BaMnSb2O8 [C2/m]; MACE-MPA-0 (machine-learned potential); Hill shear modulus 23.74 GPa; Hill Young's modulus E_H 60.25 GPa; Poisson's ratio (Hill) 0.269; longitudinal wave speed c_L in a polycrystal 3.966 km s⁻¹; transverse acoustic velocity v_T in polycrystalline form 2.229 km s⁻¹; Debye temperature from elastic constants 291.1 K
RbTlSc2Se4 [P-6m2], on the lattice of RbTlSc2S4; GAM; C33 118.0 GPa; C44 36.56 GPa; Poisson's ratio (Hill) 0.297; longitudinal wave speed c_L in a polycrystal 4.271 km s⁻¹; transverse acoustic velocity v_T in polycrystalline form 2.296 km s⁻¹; Debye temperature from elastic constants 261.8 K
BeCd3Te3S [R3m]; HSE06; calculated band gap 1.83 eV
InSbSeTe2 [R3m]; rev-vdW-DF2; median ħω of optical transitions 1.642 eV
FeNiAu2 [P4mm]; PBEsol; density ρ 15.02 g/cm³; mean nearest-neighbour (NN) spacing 2.553 Å; unit-cell parameter a 2.782 Å; lattice parameter c 7.264 Å; average Au-site bond length (12 nearest neighbors) 2.806 Å
Cr2B [I4/mcm], +1% biaxial strain in the (001) plane; HSE06; V/N 9.2 A^3/atom; vs experiment: unstrained Cr2B (I4/mcm): volume = 9.67 Å³/atom (diffraction)
WNb3C2N2 [P3m1]; PBEsol; average DOS within approximately ±0.2 eV of the Fermi level 0.275 states/eV per atom; Hill shear modulus 207.5 GPa; Hill Young's modulus E_H 516.0 GPa; C11 588.3 GPa; C12 223.8 GPa; C13 143.0 GPa
CsNiO2 [Cmcm], alternating spin-up and spin-down (001) planes; HSE06; magnetization M 0.00 μB per atom
CuV2O6 [P-1], +2% uniaxial deformation along [001], cell otherwise fixed; PBEsol (remark: doubtful); m_e* 3.07 mₑ
SrNiPb2 [Cmcm], under an applied pressure of 3 GPa; PBEsol; V/N 24.7 A^3/atom
C4H12F2CuN20 [P4nc]; rVV10 (remark: doubtful); direction-averaged hole mass m_h (harmonic mean) 7.923 mₑ
MnFeNi4Ga2 [P4/mmm], +3% uniaxial deformation along [001], cell otherwise fixed; SevenNet-0 (machine-learned potential); strain energy E_s 6.222 meV/atom; uniaxial stress σ (positive in tension) 5.410 GPa